Calculated properties

| compound | symmetry | system | theory | remark | result | observed |
|---|---|---|---|---|---|---|
| beryllium molybdate (BeMoO4) | I-4, No. 82 | - | DFT (PBEsol) | without LO-TO splitting | top zone-centre optical mode 1047 cm⁻¹ | - |
| Ti2CSn MAX phase | P6_3/mmc, No. 194 | ε_[0001] = +1%, uniaxial | DFT (PBEsol) | - | electronic density of states near the Fermi level (within about 0.2 eV) 0.465 states/eV per atom; energy relative to the unstrained structure 1.117 meV atom⁻¹; longitudinal stress in uniaxial tension (+) or compression (−) 2.376 GPa | - |
| Mg2SiO4 | Fd-3m | -1.6% biaxial strain in the (001) plane | DFT (PBEsol) | - | volume 9 Å3/atom | unstrained Mg2SiO4 (Fd-3m): volume 9.36 Å³/atom (diffraction) |
| zinc-blende ZnS | F-43m, No. 216 | - | DFT (PBEsol) | - | hole effective mass (harmonic mean over directions) 0.355 m_0; Voigt–Reuss–Hill shear modulus 34.55 GPa; VRH Young's modulus 90.60 GPa; stiffness matrix element C11 107.9 GPa; stiffness matrix element C12 66.09 GPa | hole mass 0.59 m_e (zincblende, 300 K), shear modulus 31.5 GPa (sphalerite, 298 K), Young's modulus 75 GPa (zincblende), C11 104.62 GPa (cubic, single crystal, 298 K, constant E), C12 65.3 GPa (cubic, 293 K) |
| NiSi3P4 | I-42m, No. 121 | +2% equibiaxial strain in (001) | HSE06 hybrid DFT | - | calculated smallest valence-to-conduction band gap at the same k-point 0.935 eV | - |
| Mg3LuSc2 | P-3m1, No. 164 | - | DFT (PBEsol) | - | volume 23 Å3/atom | - |
| Y4AsP3 | Pm-3m, No. 221 | - | DFT (PBEsol) | - | isotropic aggregate VS 3.537 km/s; elastic-constant Debye temperature TD 413.3 K | - |
| LaPt5 | P6/mmm, No. 191 | same cell size and shape as LaZn5 | DFT (PBEsol) | - | phonon contribution to the basal-plane electrical resistivity at 300 K 30.50 uOhm cm; phonon contribution to the c-axis resistivity at 300 K 12.25 uOhm cm; λep 0.481; electronic MFP λe (T = 300 K) 5.155 nm | - |
| cubic perovskite YRh3B | - | - | DFT (PBEsol) | - | electronic density of states near the Fermi level (within about 0.2 eV) 0.683 states/eV per atom; direction-averaged Drude plasma frequency 3.849 eV; orientationally averaged ρλ figure of merit 11.88 10⁻¹⁶ Ω m² | - |
| WSiC2 | R3m, No. 160 | - | DFT (PBEsol) | - | orientationally averaged ρλ figure of merit 15.49 10⁻¹⁶ Ω m²; ρλ perpendicular to the c-axis 13.21 10⁻¹⁶ Ω m²; ρ × λ parallel to the c axis 23.66 10⁻¹⁶ Ω m²; νH 0.289; longitudinal sound velocity vl (polycrystalline) 6.740 km/s; isotropic aggregate VS 3.674 km/s | - |
| InB2N2P | P3m1 | - | r2SCAN+SOC | - | E_f -0.2 eV per atom | - |
| TiTaAl2 | P4/mmm | - | r2SCAN meta-GGA | without LO-TO splitting | top zone-centre optical mode 315 cm⁻¹ | - |
| rock-salt barium telluride | - | -2% equibiaxial strain in (110) | GW (G0W0 from PBE) | - | calculated band gap Eg 2.3 eV | - |
| TiRuNiSi2 | I-4m2, No. 119 | - | PET-OMAD-S (machine-learned potential) | without LO-TO splitting | top zone-centre optical mode 557 cm⁻¹ | - |
| rock-salt potassium chloride | - | at 4 GPa | GW (G0W0 from PBE) | - | calculated band gap Eg 8.5 eV | KCl (Fm-3m) at ambient pressure: band gap 8.7 eV |
| half-Heusler TiNiSi | - | - | DFT (PBEsol) | - | stiffness matrix element C44 108.7 GPa; νH 0.255; longitudinal sound velocity vl (polycrystalline) 7.553 km/s; isotropic aggregate VS 4.335 km/s; elastic-constant Debye temperature TD 594.9 K | - |
| Cs2AgSbCl6 double perovskite | Fm-3m | - | DFT (PBEsol) | - | calculated smallest valence-to-conduction band gap at the same k-point 2.260 eV | - |
| MgZn2O3 | I-4m2, No. 119 | - | PBE+D4 | - | volume 12 Å3/atom | - |
| CsAu | Pm-3m | +2.4% biaxial strain in the (110) plane, other dimensions held | TASK | doubtful | CBM effective mass 0.29 m_0 | - |
| Nb3Rh | Pm-3n | - | r2SCAN+SOC | - | volume 17 Å3/atom | volume 16.73 Å³/atom (diffraction) |
| RuMo | R-3m, No. 166 | - | DFT (PBEsol) | - | electronic density of states near the Fermi level (within about 0.2 eV) 0.996 states/eV per atom; ⟨vF⟩ 5.700 10⁵ m/s | - |
| Li2PdSb | F-43m, No. 216 | - | PET-OMAD-S (machine-learned potential) | - | volume 16 Å3/atom | - |
| MoAg2 | Immm, No. 71 | - | MS2 | - | total magnetic moment per atom 0.2 Bohr magnetons per atom | - |
| RbO2 | I4/mmm | - | PET-OMAD-S (machine-learned potential) | - | lowest optical phonon frequency at Γ (imaginary shown as negative) 144.3 cm⁻¹ | - |
| NiSn2 | P-3m1, No. 164 | - | MACE-MPA-0 (machine-learned potential) | - | lowest optical phonon frequency at Γ (imaginary shown as negative) 74.15 cm⁻¹ | - |
| Ni3Sn2Te2 | R-3m | - | PW91 | - | calculated band gap Eg 0.0 eV | - |
| ZrHfN2 | P-6m2 | - | DFT (PBEsol) | doubtful | ⟨vF⟩ 4.794 10⁵ m/s | - |
| YCo2Si2 | I4/mmm | - | DFT (PBEsol) | - | electronic density of states near the Fermi level (within about 0.2 eV) 0.578 states/eV per atom; Voigt–Reuss–Hill shear modulus 101.0 GPa; VRH Young's modulus 249.9 GPa; stiffness matrix element C11 269.0 GPa; stiffness matrix element C12 104.0 GPa; stiffness matrix element C13 107.5 GPa | - |
| nickeline (nickel arsenide) | P6_3/mmc, No. 194 | -1% equibiaxial strain in (0001) | DFT (PBEsol) | doubtful | ⟨vF⟩ 5.610 10⁵ m/s | - |
| CoTi3 | P4/mmm | - | EAM (force field) | - | volume 16 Å3/atom | - |
| GaAlN2 | P3m1 | - | PET-MAD-S 1.6 (machine-learned potential) | - | volume 11 Å3/atom | - |
| KNa3O2 | Pn-3m | - | WC | - | isotropic aggregate VS 2.633 km/s; elastic-constant Debye temperature TD 345.8 K | - |